Computed values

compound & space group & system & method & volume per atom [Å3/atom] & experiment \\
\hline
Sc3Ir2Zn & P4/mmm & - & PET-OMAD-S (machine-learned potential) & 16.8 & - \\
Cs2AgGaCl6 & Fm-3m & - & DFT (PBEsol) & 26.1 & - \\
Sc2HfZnN & P4/mmm & - & PET-OMat-S (machine-learned potential) & 16.9 & - \\
PbMg4SeTe4 & I4/mmm & at 4 GPa & SCAN+rVV10 & 24.9 & - \\
SrAgGe3 & I4mm & - & r²SCAN+rVV10 & 21.6 & - \\
hcp Al & P63/mmc & +0.8% uniaxial strain along [0001] & DFT (PBEsol) & 16.4 & unstrained Al (Fm-3m): volume 16.41 Å³/atom (diffraction) \\
CsI & Fm-3m & - & DFT-LDA & 51.7 & CsI (Pm-3m): volume 47.62 Å³/atom (diffraction) \\
LaPd2Sn & R-3m & - & SCAN+rVV10 & 22.1 & - \\
TlBi & P4/mmm & - & DFT (PBEsol) & 30.0 & - \\
TaVPd2 & P4mm & - & DFT (r2SCAN) & 15.3 & - \\
Ir2Rh & Immm & - & DFT-LDA & 13.6 & - \\
LiRh2Ge & Immm & - & PET-MAD-S 1.6 (machine-learned potential) & 12.6 & - \\
TiMoHfC3 & P3m1 & - & PET-OMat-S (machine-learned potential) & 13.7 & - \\
NaICl & P1 & - & DFT (PBEsol) & 31.7 & - \\
Ca2CdSeO6 & R-3 & - & B1WC & 11.8 & - \\
Ru3Al2Sn & P-3m1 & - & hybrid DFT (HSE06) & 14.2 & - \\